Computed values

In experiments on unstrained Bi2Te2S (R-3m), the band gap is 0.22 eV (polycrystal, from the Seebeck coefficient against temperature). When tetradymite (Bi2Te2S) [R-3m] (applied [1-100]–[0001] shear of +4.5%) is calculated with r2SCAN+D3(BJ), the computed band gap is 0.6 eV.

When Mg3MoO6 (magnesium molybdenum oxide) [C2/m] is calculated with HSE06 hybrid DFT, the electron band mass is 1.22 mₑ.

When LiMgCu12Al2 intermetallic [Imm2] (+1.6% isotropic strain within the (010) plane) is calculated with DFT (PBEsol), the mean atomic volume is 12 Å³ per atom.

We ran r2SCAN meta-GGA on Nb3Co3GeSi2 [P-6] and found that its ρ is 7.954 g/cm^3, its nearest-neighbor distance averaged over all atoms is 2.446 Å, its lattice constant a is 6.195 Å, its lattice parameter c is 3.670 Å and its average of the 15 shortest interatomic distances from the Nb site is 2.876 Å.

We ran MACE-MPA-0 (machine-learned potential) on TiWRu3Co3 intermetallic [P-4m2] (+2% biaxial (100) strain at constant perpendicular cell length) and found that its energy difference ΔE with respect to the unstrained lattice is 17.39 meV atom⁻¹ and its average in-plane stress (tensile positive) is 10.20 GPa.

We ran MACE-MPA-0 (machine-learned potential) on Zr3Ru2Pt [P4/mmm] and found that its mean atomic volume is 18 Å³ per atom.

We ran BEEF-vdW on Mn4FeRu3Ni4Ga4 [P-43m] and found that its net magnetization is 1.0 Bohr magnetons per atom.

When Ge5Te6 [R-3m] is calculated with optB88-vdW, the computed band gap is 0.0 eV.

When Te2O3F2 [P-1] is calculated with OFR2, the median optical transition energy E_med is 6.720 eV.

When Y6Ir4AgAu intermetallic [I4/mmm] is calculated with DFT-LDA (remark: doubtful: it includes the strain energy of another functional's geometry), the ΔEf is -0.7 eV/atom.

When Sc2SiSe [Cmcm] is calculated with PET-MAD-S 1.6 (machine-learned potential), the mean atomic volume is 19 Å³ per atom.

We ran r2SCAN meta-GGA on Ta9Ir intermetallic [C2/m] and found that its shortest Ta nearest-neighbour distance is 2.798 Å and its maximum distance from Ta to its first-shell neighbors is 3.304 Å.

We ran r2SCAN+rVV10 on AgPbSeF [P4/nmm] (-1% isotropic strain within the (001) plane) and found that its electron band mass is 0.67 mₑ.

When CaB4O7 [Cmcm] (+3.6% biaxial strain in the (001) plane, other dimensions held) is calculated with mBJ (remark: doubtful), the electron band mass is 4.13 mₑ.

We ran DFT (PBEsol) on SrCu3O4 (strontium copper oxide) [Pm-3n] and found that its mean atomic volume is 11 Å³ per atom.

We ran DFT (PBEsol) on Ti6Nb3FeRu2 intermetallic [Cmmm] (under uniaxial strain of -3% in the [100] direction) and found that its mean atomic volume is 15 Å³ per atom.